Calculated properties

## NaSb (space group P21/c)
r2SCAN results
calculated E_gap: 0.71 eV
experiment: band gap = 0.8 eV (monoclinic, approximate)

## Ni2Mo3O8 (space group No. 186)
RPBE results
heat of formation: -1.39 eV/atom

## brownmillerite-type Ca2Fe2O5
PBE results
lattice parameter a: 5.481 Å
lattice parameter b: 14.816 Å
experiment: a = 5.39, b = 14.68, c = 5.64 Å (diffraction, on the paper's own axes)

## zinc-blende BP (space group No. 216)
BLYP results
isotropic modulus of rigidity: 159 GPa
isotropic Young's modulus: 351 GPa
ν (polycrystalline): 0.105
single-crystal elastic constant C11: 328 GPa
single-crystal elastic constant C12: 58.5 GPa
single-crystal elastic constant C13: 58.5 GPa
experiment: shear modulus = 136 GPa, Young's modulus = 324 GPa, Poisson's ratio = 0.15 (polycrystal, derived from nanoindentation modulus and X-ray bulk modulus), C11 = 315 GPa (cubic, single crystal, 298 K), C12 = 100 GPa (zincblende, 298 K, Brillouin scattering)

## filled skutterudite LaFe4Sb12
PBE+D3 results
heat of formation: -0.29 eV/atom

## Ni (space group Fm-3m)
revPBE+D3 results
P-wave velocity: 6.33 km s⁻¹
S-wave velocity V_S: 3.48 km s⁻¹
Debye temperature θ_D: 523 K
experiment: longitudinal speed of sound = 5850 m/s, transverse speed of sound = 3 km/s (approximate), Debye temperature = 375 K (fcc, mean value)

## melonite (NiTe2)
r2SCAN+D3 results
net spin moment: 0.00 μB/atom

## DyNiSb (space group F-43m)
PBE results
lattice parameter a: 6.354 Å
experiment: a = 6.298 Å (powder)

## tetragonal Nb5Ge3
PBE0 results
V/N: 16.5 Å^3/atom

## Ba3Tb2P4S16 (space group No. 60)
PBE0 results
V/N: 25.6 Å^3/atom
experiment: volume = 24.74 Å³/atom (293 K, diffraction)

## Fe2B2O5 (space group No. 2)
r2SCANh results
remark: in its own antiferromagnetic order
net spin moment: 0.00 μB/atom

## K2Te (space group No. 225)
revPBE results
V/N: 49.1 Å^3/atom
experiment: volume = 46.50 Å³/atom (diffraction)

## Cs2HgSn3Se8 (space group No. 19)
LAK results
heat of formation: -0.66 eV/atom

## rhombohedral B4C (space group R-3m)
B3LYP results
Debye temperature θ_D: 1500 K
experiment: Debye temperature = 1480 K (polycrystal, from elastic constants, ultrasonic pulse-echo overlap)

## Ca2InNbO6 (space group P21/c)
PBE results
heat of formation: -2.61 eV/atom

## CeS (space group No. 225)
rVV10 results
V/N: 24.0 Å^3/atom
experiment: volume = 24.11 Å³/atom (diffraction)

## rock-salt LiBr (space group Fm-3m)
BLYP results
remark: of the electrons alone, at long wavelengths
index of refraction (n): 1.80
n_max − n_min: 0.000
experiment: refractive index = 1.784 (NaCl type, at 589 nm, 291 K)

## Th3Si2 (space group No. 127)
MS2 results
lattice parameter a: 7.763 Å
lattice parameter c: 4.118 Å
experiment: a = 7.841, c = 4.166 Å (tetragonal)

## RbCuZrSe3 (space group No. 63)
r2SCANh results
V/N: 25.5 Å^3/atom

## Sc5Ga3 (space group No. 193)
vdW-DF3-opt2 results
V/N: 20.6 Å^3/atom

## orthorhombic NdFeO3
LAK results
heat of formation: -2.82 eV/atom
experiment: formation enthalpy = -1360 kJ/mol (compiled experimental thermochemistry)

## cubic Laves phase LuAl2 (space group Fd-3m)
BEEF-vdW results
V/N: 19.3 Å^3/atom

## NaYbS2 (space group No. 166)
HSEsol results
heat of formation: -1.87 eV/atom

## BaIn2O4 (space group No. 14)
r2SCAN results
crystal cohesive energy: 4.73 eV/atom

## alpha-TiPd
OFR2 results
net spin moment: 0.00 μB/atom

## YLF (LiYF4)
PBE0 results
Debye temperature θ_D: 436 K

## BaMn2P2 (space group No. 139)
LAK results
P-wave velocity: 4.53 km s⁻¹
S-wave velocity V_S: 2.60 km s⁻¹
Debye temperature θ_D: 300 K
experiment: Debye temperature = 348 K (ThCr2Si2-type tetragonal, single crystal, calorimetric, low-temperature heat capacity)

## rock-salt YbP
revPBE+D3 results
single-crystal elastic constant C33: 205 GPa
single-crystal elastic constant C44: 25.2 GPa
single-crystal elastic constant C66: 25.2 GPa
experiment: C44 = 62 GPa (NaCl structure, single crystal, Brillouin scattering)

## C15 YFe2
r2SCAN+D4 results
net spin moment: 1.23 μB/atom
experiment: saturation moment per atom = 0.97 μB

## molybdite (MoO3)
PBE+D3 results
remark: D3 may have made this false; the highest polar mode's
zone-center TO phonon frequency: 1025 cm^-1

## YGa2 (space group No. 191)
PBE results
lattice parameter a: 4.220 Å
lattice parameter c: 4.108 Å
experiment: a = 4.197, c = 4.094 Å (polycrystal, powder X-ray diffraction)

## calcite (CaCO3)
r2SCANh results
lattice parameter a: 4.993 Å
lattice parameter c: 16.964 Å
experiment: a = 4.989, c = 17.044 Å (calcite, powder, 300 K, energy-dispersive XRD)